Calculations on In2GaScS6 (Pm) (on the lattice of ScGaBi2S6) with r²SCAN yield a static ε_r of 11.3.

Calculations on CdAuCsSe2 (Cmme) (+0.75% biaxial strain in the (001) plane) with PBEsol yield a static ε_r of 11.7.

With PBEsol, we obtain for RhAl2Au3S6 (C2/m) a static ε_r of 12.0.

With r²SCAN, we obtain for LaSeF (P6_3mc) a static ε_r of 12.8.

With PBEsol, we obtain for TaLaBa2O6 (R-3) (-3% biaxial strain in the (0001) plane, other dimensions held) a static ε_r of 53.8. In the lab, unstrained Ba(La0.5Ta0.5)O3 (alloy) shows a static permittivity of 27.1 (ceramic, at 8.7 GHz).

Calculations on CdAgPO4 (I-4) with r²SCAN yield a static ε_r of 7.4.

With PBEsol, we obtain for YMoN3 (Ama2) (+0.75% biaxial strain in the (010) plane) (remark: doubtful) a static ε_r of 27.4.

Calculations on Ba4SiGeS4Se4 (Pm) (+1.5% uniaxial strain along [010]) with r²SCAN yield a static ε_r of 12.4.

Calculations on Mg3CdTe3S (R3m) with r²SCAN yield a static ε_r of 8.0.

Calculations on Nb2Ca3O8 (C2/m) with r²SCAN yield a static ε_r of 8.7. Measurements on Nb2Ca3O8 (phase not stated) find a static permittivity of 41 (ceramic, at 8.6 GHz).

With r²SCAN, we obtain for Rb2AgAsF6 (Fm-3m) a static ε_r of 18.6.

Calculations on LuY2LaO6 (P3m1) (-1% biaxial strain in the (0001) plane) with r²SCAN yield a static ε_r of 20.3.

With PBEsol, we obtain for GaAlSb2 (Pmm2) (remark: doubtful: two programs disagree under PBEsol) a static ε_r of 16.1.

Calculations on Rb2SeI4 (I4/mmm) (on the lattice of K2SeI4) with r²SCAN yield a static ε_r of 7.4.

With PBEsol, we obtain for MgTa2O6 (P42/mnm) a static ε_r of 31.9. Measurements on it find a static permittivity of 30.3 (ceramic, at microwave frequencies).

With r²SCAN, we obtain for AlCsSeS (Ama2) (+1% uniaxial strain along [001], other dimensions held) a static ε_r of 6.8.

With r²SCAN, we obtain for Al2Cu2S3O (Pm) a static ε_r of 13.0.

Calculations on CoCs2S2F (P-3m1) (+2.25% uniaxial strain along [0001]) with PBEsol (remark: doubtful) yield a static ε_r of 14.0.

Calculations on Ba3TiSn2O9 (P-3m1) with PBEsol yield a static ε_r of 31.6.

Calculations on Au2HPS4 (P1) with PBEsol yield a static ε_r of 7.7.

Calculations on quartz-type GeO2 (-1.5% biaxial strain in the (0001) plane) with PBEsol yield a static ε_r of 6.5. Measurements on unstrained GeO2 (P42/mnm) find a static permittivity of 14.5 (single crystal, in the basal plane, infrared reflectance).

Calculations on ordered In0.25Al0.75N (R3m) with r²SCAN yield a static ε_r of 9.1.

With r2SCAN+D3(BJ), we obtain for CuNa4RbO2Se (P4/mmm) a static ε_r of 8.2.

Calculations on AgLi4NBr2 (R-3m) (on the lattice of NaLi4NBr2) with PBEsol (remark: doubtful) yield a static ε_r of 13.2.

With r²SCAN, we obtain for Zn2AsBr (I-42d) (on the lattice of Zn2PBr) a static ε_r of 11.2.

Calculations on RbNa2PS4 (I-42m) with SG4 yield a static ε_r of 7.4.

Calculations on MgBa2S3 (P-3m1) with PBEsol yield a static ε_r of 17.0.

Calculations on PdSr2O4 (Cmmm) with LDA (remark: doubtful) yield a static ε_r of 11.4.

With r²SCAN, we obtain for Cs4ZnP2 (R-3m) (+1.6% biaxial strain in the (0001) plane, other dimensions held) a static ε_r of 9.2.

With r²SCAN, we obtain for InNaK2I4 (P2/m) (+1.5% uniaxial strain along [010], other dimensions held) a static ε_r of 9.6.

Calculations on Sc4Se3STe2 (C2) (+1% biaxial strain in the (010) plane) with PBEsol (remark: doubtful) yield a static ε_r of 24.4.

Calculations on CdLiKSe2 (P3m1) with PBEsol (remark: doubtful) yield a static ε_r of 9.4.